Computed values

At the r2SCAN+D3(BJ)-ATM level, In5P2Bi3 (I-4m2, tetragonal) shows a cell volume per atom of 32.5 Å3/atom.
According to DFT (r2SCAN), NbRh2Al (P4/mmm, tetragonal) has a cell volume per atom of 14.4 Å3/atom.
At the DFT (PBEsol) level, KInSe2 (P-3m1, trigonal) shows a cell volume per atom of 26.8 Å3/atom. In experiments on KInSe2 (C2/c), the volume is 31.17 Å³/atom (diffraction).
According to r2SCAN+rVV10, α-Mg2C3 (-3.6% (001) biaxial strain) has a cell volume per atom of 11.9 Å3/atom.
According to DFT (r2SCAN), TiLi (P4/nmm) has a cell volume per atom of 18.7 Å3/atom.
At the LAK level, AlBN2 (R3m, rhombohedral) (pressurized to 3 GPa) shows a cell volume per atom of 8.2 Å3/atom.
According to DFT (r2SCAN), Cd2SnO4 (Pbam, orthorhombic) (uniaxially strained by +2.25% along [001]) has a cell volume per atom of 12.8 Å3/atom. In experiments on unstrained Cd2SnO4 (Pbam), the volume is 12.51 Å³/atom (diffraction).
At the rev-vdW-DF2 level, Mo5RuPtAl (Pmm2, orthorhombic) shows a cell volume per atom of 15.1 Å3/atom.